First-principles data

Calculations on ZrNbN2 (space group P-6m2) with GGA-PBEsol yield a V/N of 11 Å³/atom. Calculations on orthorhombic Al5GaAsP5 (space group No. 25) with GFN1-xTB (tight binding) yield a V/N of 22 Å³/atom. With GGA-PBEsol, we obtain for rhombohedral ZnCdGe2O6 (space group No. 146) a V/N of 11 Å³/atom. With PET-MAD-S 1.6+D3(BJ) (machine-learned potential), we obtain for rhombohedral InAlSb2 (indium aluminum antimonide) (space group No. 160) a V/N of 32 Å³/atom. Calculations on orthorhombic InGa2As3 (indium gallium arsenide) (space group No. 44) with SevenNet-0 (machine-learned potential) yield a V/N of 26 Å³/atom. With PET-MAD-S 1.6 (machine-learned potential), we obtain for TiWCu2 (space group P4mm) a V/N of 14 Å³/atom. With GGA-PBE, we obtain for trigonal SrGeMoO6 (space group No. 149) a V/N of 14 Å³/atom. Calculations on triclinic Hf3ZrO8 (hafnium zirconium oxide) (space group No. 1) with MACE-MPA-0+D3(BJ) (machine-learned potential) yield a V/N of 11 Å³/atom. Calculations on orthorhombic TaNb5P6 (tantalum niobium phosphide) (space group No. 44) with PET-MAD-S 1.6 (machine-learned potential) yield a V/N of 16 Å³/atom. With GGA-PBEsol, we obtain for orthorhombic SnHfSiGeO8 (space group No. 44) a V/N of 10 Å³/atom. With PET-OMat-S (machine-learned potential), we obtain for monoclinic Fe2PtNi intermetallic (space group No. 12) a V/N of 13 Å³/atom. Calculations on monoclinic GeSiN2O (space group No. 8) with GGA-PBE yield a V/N of 13 Å³/atom. With GGA-PBEsol, we obtain for orthorhombic CsRb3Na2O6 (cesium rubidium sodium oxide) (space group No. 25) a V/N of 20 Å³/atom. With PET-OMAD-S (machine-learned potential), we obtain for Ag2HgSiTe4 (space group I-42m) a V/N of 31 Å³/atom. Calculations on PbLa2O4 (space group Cmcm) with GGA-PBE yield a V/N of 18 Å³/atom. Calculations on hexagonal La2Zn6Sn3 intermetallic (space group No. 189) with vdW-DF2 yield a V/N of 25 Å³/atom. With GGA-PBE, we obtain for monoclinic ZrTa2Ga9 intermetallic (space group No. 12) a V/N of 17 Å³/atom. With r2SCAN meta-GGA, we obtain for cubic Fe4Co3NiAl8 intermetallic (space group No. 221) a V/N of 11 Å³/atom. Calculations on monoclinic Al2AsSb (space group No. 8) with PET-MAD-S 1.6 (machine-learned potential) yield a V/N of 26 Å³/atom. With PET-OMat-S (machine-learned potential), we obtain for MgCu2O3 (space group Pmmn) a V/N of 10 Å³/atom. As measured, MgCu2O3 (Pmmn) has a volume of 9.94 Å³/atom (diffraction). Calculations on rhombohedral Sn2Se3S (space group No. 166) with GGA-PBE yield a V/N of 27 Å³/atom. Calculations on wurtzite cadmium telluride with GGA-PBEsol yield a V/N of 34 Å³/atom. In the lab, CdTe (F-43m) shows a volume of 34.01 Å³/atom (diffraction). Calculations on hexagonal close-packed palladium with PET-OMAD-S (machine-learned potential) yield a V/N of 15 Å³/atom. As measured, Pd (Fm-3m) has a volume of 14.71 Å³/atom (diffraction). Calculations on L11 CuNi with MEAM (force field) yield a V/N of 11 Å³/atom. With MACE-MPA-0 (machine-learned potential), we obtain for monoclinic TiTa2Nb2N5 (titanium tantalum niobium nitride) (space group No. 12) a V/N of 11 Å³/atom. With GGA-PBE, we obtain for monoclinic niobium ditelluride a V/N of 27 Å³/atom. When it is measured, the volume is 26.20 Å³/atom (diffraction). Calculations on hexagonal manganese selenide (space group No. 194) with MACE-MPA-0 (machine-learned potential) (remark: not the ground state) yield a V/N of 20 Å³/atom. Experimentally, MnSe (P63mc) has a volume of 24.70 Å³/atom (diffraction). With GGA-PBEsol, we obtain for KLiAg6Se4 (space group Cm) a V/N of 22 Å³/atom. With PET-MAD-S 1.6 (machine-learned potential), we obtain for monoclinic AuAgK4SbAs (space group No. 8) a V/N of 32 Å³/atom. With GGA-PBE, we obtain for trigonal Ga2PN (space group No. 156) a V/N of 16 Å³/atom. With MACE-MPA-0+D3(BJ) (machine-learned potential), we obtain for trigonal SnHf2TiO8 (tin hafnium titanium oxide) (space group No. 156) a V/N of 29 Å³/atom. Calculations on Ge2AsP (space group Cm) with PET-OMAD-S+D3(BJ) (machine-learned potential) yield a V/N of 20 Å³/atom.